DFT results

Q: What does r2SCAN+D3(BJ) give for In8TeSSe6 (space group Cm)?
A: The lattice parameter a is 34.69 Å, the b is 4.043 Å, the lattice parameter c is 6.991 Å and the angle β between the conventional lattice vectors a and c is 101.6 deg.

Q: What does GGA-PBE give for rhombohedral NbTaCN (space group R3m, #160)?
A: The lattice parameter a is 3.152 Å and the lattice parameter c is 15.52 Å.

Q: What does GGA-PBE give for Sb substituting for N (next to 5 Sc) in Sc3GaN4 (space group Pm) (1 in 16)?
A: The lattice parameter a is 5.271 Å, the b is 3.529 Å, the lattice parameter c is 6.188 Å, the average bond length at the dopant site (5 nearest neighbors) is 2.806 Å and the relative change in volume per atom is 9.912 %.

Task: estimate the GGA-PBEsol result for orthorhombic GaIn2 (space group Fmmm, #69).
Answer: lattice parameter a 4.461 Å, b 4.767 Å, lattice parameter c 12.98 Å, density ρ 7.202 g/cm^3, mean nearest-neighbour (NN) spacing 3.024 Å and minimum interatomic distance 3.024 Å

Task: estimate the r²SCAN result for S substituting for N (site 1 of 4) in Pb3Si3N8 (space group C2) (6.25% S).
Answer: lattice parameter a 9.872 Å, b 7.425 Å, lattice parameter c 6.897 Å, average bond length at the dopant site (2 nearest neighbors) 2.270 Å and relative change in volume per atom 5.149 %

Task: estimate the LDA result for hexagonal MoN (space group P63/mmc, #194).
Answer: lattice parameter a 2.822 Å and lattice parameter c 11.24 Å

Q: What does LDA give for Li2AgPd (space group Fm-3m)?
A: The lattice parameter a is 5.936 Å, the density ρ is 7.247 g/cm^3, the mean nearest-neighbour (NN) spacing is 2.570 Å and the minimum interatomic distance is 2.570 Å.

Task: estimate the GGA-PBEsol result for In4GaAlN6 (space group P3m1).
Answer: lattice parameter a 3.402 Å and lattice parameter c 16.70 Å

Q: What does r2SCAN+D3(BJ) give for monoclinic MoW2S5Se (space group Cm, #8)?
A: The lattice parameter a is 12.63 Å, the b is 3.194 Å, the lattice parameter c is 9.672 Å, the density ρ is 7.054 g/cm^3, the mean nearest-neighbour (NN) spacing is 2.413 Å and the angle β between the conventional lattice vectors a and c is 122.0 deg.

Q: What does r2SCAN+D3(BJ) give for rhombohedral GaInSeTe (space group R3m, #160)?
A: The lattice parameter a is 4.045 Å and the lattice parameter c is 25.31 Å.

Q: What does r²SCAN give for cubic ZnO (space group F-43m, #216)?
A: The lattice parameter a is 4.564 Å.
In experiments on it, a = 4.463 Å (zinc blende).

Q: What does GGA-PBEsol give for tetragonal SnCd6Sb (space group P4/mmm, #123)?
A: The lattice parameter a is 5.654 Å and the lattice parameter c is 5.887 Å.

Task: estimate the GGA-PBEsol result for germanium-site nitrogen in monoclinic GeSi5 (space group P2/m, #10) (1/4 substitution).
Answer: lattice parameter a 5.397 Å, b 3.783 Å, lattice parameter c 11.45 Å, average bond length at the dopant site (4 nearest neighbors) 2.118 Å and relative change in volume per atom -4.812 %

Task: estimate the GGA-PBE result for 3C-GaP.
Answer: lattice parameter a 5.504 Å, density ρ 4.012 g/cm^3, mean nearest-neighbour (NN) spacing 2.383 Å and minimum interatomic distance 2.383 Å
When it is measured, a = 5.45 Å (zincblende, table headed low temperature) and the density is 4.13 g/cm³ (zincblende, 300 K).

Q: What does GGA-PBEsol give for fluorite-type MgF2?
A: The lattice parameter a is 4.930 Å, the density ρ is 3.453 g/cm^3, the mean nearest-neighbour (NN) spacing is 2.135 Å and the average distance from Mg to its 8 nearest neighbors is 2.135 Å.
Measurements on MgF2 (sellaite, P42/mnm) find a density of 3.18 g/cm³.

Task: estimate the GGA-PBEsol result for indium-site cadmium (site 3 of 3) in trigonal ordered In0.5Al0.5N (space group P3m1, #156) (doped with 16.7% cadmium).
Answer: lattice parameter a 3.299 Å, lattice parameter c 16.39 Å, average bond length at the dopant site (4 nearest neighbors) 2.201 Å and relative change in volume per atom -0.298 %

Q: What does GGA-PBEsol give for rhombohedral Ge4Si3C (space group R3m, #160)?
A: The lattice parameter a is 3.753 Å and the lattice parameter c is 37.34 Å.

Task: estimate the GGA-PBE result for tin-site gallium in rhombohedral ordered Sn0.5Ge0.5 (space group R-3m, #166) (1/14 substitution).
Answer: lattice parameter a 4.349 Å, lattice parameter c 21.81 Å, average bond length at the dopant site (4 nearest neighbors) 2.596 Å and relative change in volume per atom -2.013 %

Q: What does GGA-PBEsol give for WMo2Si6 (space group Immm)?
A: The lattice parameter a is 3.196 Å, the b is 7.821 Å, the lattice parameter c is 9.593 Å, the density ρ is 7.539 g/cm^3, the mean nearest-neighbour (NN) spacing is 2.589 Å and the minimum interatomic distance is 2.578 Å.

Q: What does GGA-PBEsol give for tetragonal NiCoBaAs2 (space group I-4m2, #119)?
A: The lattice parameter a is 3.945 Å, the lattice parameter c is 12.32 Å, the density ρ is 7.011 g/cm^3, the mean nearest-neighbour (NN) spacing is 2.528 Å and the minimum interatomic distance is 2.322 Å.

Q: What does GGA-PBEsol give for CdMgS2 (space group P3m1)?
A: The lattice parameter a is 4.076 Å and the lattice parameter c is 6.578 Å.

Q: What does r²SCAN give for Lu substituting for Ca in Ca2SiCO6 (space group R32) (1 in 8)?
A: The lattice parameter a is 5.213 Å, the lattice parameter c is 16.76 Å, the average bond length at the dopant site (6 nearest neighbors) is 2.254 Å and the relative change in volume per atom is -0.077 %.

Task: estimate the PBE+D3(BJ) result for rhombohedral SnPbI6 (space group R3, #146).
Answer: lattice parameter a 7.561 Å, lattice parameter c 19.79 Å, density ρ 5.527 g/cm^3, mean nearest-neighbour (NN) spacing 2.946 Å and average layer spacing d_avg 6.597 Å

Task: estimate the GGA-PBE result for zinc-site indium in tetragonal ZnSe (space group I-4m2, #119) (6.25% In-doped, under -1% (001) epitaxial strain).
Answer: lattice parameter a 4.012 Å, lattice parameter c 5.911 Å, average bond length at the dopant site (4 nearest neighbors) 2.722 Å and relative change in volume per atom 2.019 %

Q: What does GGA-PBE give for trigonal GaCuS2 (space group P3m1, #156)?
A: The lattice parameter a is 3.796 Å, the lattice parameter c is 6.224 Å, the density ρ is 4.221 g/cm^3, the mean nearest-neighbour (NN) spacing is 2.268 Å and the minimum interatomic distance is 2.226 Å.
In experiments on GaCuS2 (gallite, I-42d), the density is 4.35 g/cm³ (calculated from X-ray cell).

Task: estimate the GGA-PBEsol result for boron subarsenide (B6As).
Answer: lattice parameter a 6.131 Å and lattice parameter c 11.85 Å
In the lab, it shows a = 6.142, c = 11.892 Å (rhombohedral, hexagonal axes).

Q: What does GGA-PBEsol give for oxygen-site fluorine (site 1 of 4) in orthorhombic Ti2SrBaO6 (space group Amm2, #38) (1/18 substitution)?
A: The lattice parameter a is 3.932 Å, the b is 7.971 Å, the lattice parameter c is 7.877 Å, the average bond length at the dopant site (2 nearest neighbors) is 2.167 Å and the relative change in volume per atom is 0.241 %.

Q: What does PBE+D3(BJ) give for triclinic BiSbSeTe2 (space group P-1, #2)?
A: The lattice parameter a is 4.242 Å, the b is 7.358 Å and the lattice parameter c is 10.15 Å.

Q: What does LDA give for vacancy-ordered double perovskite PtK2Br6 (space group Fm-3m, #225)?
A: The lattice parameter a is 9.991 Å.
Experimentally, it has a = 10.38 Å (K2PtCl6 type (J1_1)).

Q: What does GGA-PBE give for Ga substituting for Ge (site 2 of 3) in Ge3Si3N8 (space group Pm) (1 in 6)?
A: The lattice parameter a is 7.892 Å, the b is 3.015 Å, the lattice parameter c is 7.923 Å, the average bond length at the dopant site (4 nearest neighbors) is 1.889 Å and the relative change in volume per atom is 0.959 %.

Q: What does r2SCAN+D3(BJ) give for tolbachite (CuCl2) (space group C2/m) (remark: doubtful: a missing or small moment may come from starting with too little spin, or none)?
A: The lattice parameter a is 6.823 Å, the b is 3.259 Å, the lattice parameter c is 6.497 Å, the density ρ is 3.589 g/cm^3, the mean nearest-neighbour (NN) spacing is 2.263 Å and the angle β between the conventional lattice vectors a and c is 120.6 deg.
As measured, it has a = 6.904, b = 3.3, c = 6.824 Å (298 K, powder X-ray diffraction, on the paper's own axes) and a density of 3.44 g/cm³.

Task: estimate the PBE+D3(BJ) result for hexagonal WS2 (space group P63/mmc, #194).
Answer: lattice parameter a 3.153 Å, lattice parameter c 12.13 Å, density ρ 7.888 g/cm^3, mean nearest-neighbour (NN) spacing 2.408 Å and average layer spacing d_avg 6.064 Å
Experiment gives WS2 (P63/mmc) a = 3.154, c = 12.362 Å (tungstenite) and a density of 7.6 g/cm³ (hexagonal, 298 K).